First-principles data

TiZr2HfO8 (C222) by r²SCAN -> atomic volume 13.5 Å^3/atom
MgSiO3 ilmenite, -2% biaxial strain parallel to (0001) by rigid-ion Morse (force field) -> atomic volume 9.0 Å^3/atom [expt.: unstrained MgSiO3 (R-3): volume 8.75 Å³/atom (diffraction)]
antifluorite Mg2Ge (Fm-3m) by PET-OMat-S (machine-learned potential) -> atomic volume 22.0 Å^3/atom
Zr2SiGe (Pmmm) by MACE-MPA-0 (machine-learned potential) -> atomic volume 18.7 Å^3/atom
WSnS4 (P-6m2) by vdW-DF-C09 -> atomic volume 19.4 Å^3/atom
CoFe7 (Im-3m), -2% biaxial strain parallel to (001) by GGA-PBEsol -> atomic volume 10.7 Å^3/atom
CuPt-ordered GaInSb2, +1% uniaxial strain parallel to [0001] by GGA-PBE -> atomic volume 33.5 Å^3/atom
cubic ZrBaO3, +1% biaxial strain parallel to (111) by GGA-PBE -> atomic volume 15.3 Å^3/atom [expt.: unstrained ZrBaO3 (Pm-3m): volume 14.73 Å³/atom (diffraction)]
TaLuO4 (Pmn21) by r²SCAN -> atomic volume 21.1 Å^3/atom [expt.: TaLuO4 (P2/c): volume 11.92 Å³/atom (diffraction)]
Co9NbTaTi (P4mm), -1.5% biaxial strain parallel to (110) by MACE-MPA-0 (machine-learned potential) -> atomic volume 11.8 Å^3/atom
VRh3 (Pm-3m), +1.6% uniaxial strain along [001] by LDA -> atomic volume 13.1 Å^3/atom [expt.: unstrained VRh3 (Pm-3m): volume 13.55 Å³/atom (diffraction)]
Pd2TeSe (P-6m2), at 3 gigapascals by CHGNet 0.3.0 (machine-learned potential) -> atomic volume 23.1 Å^3/atom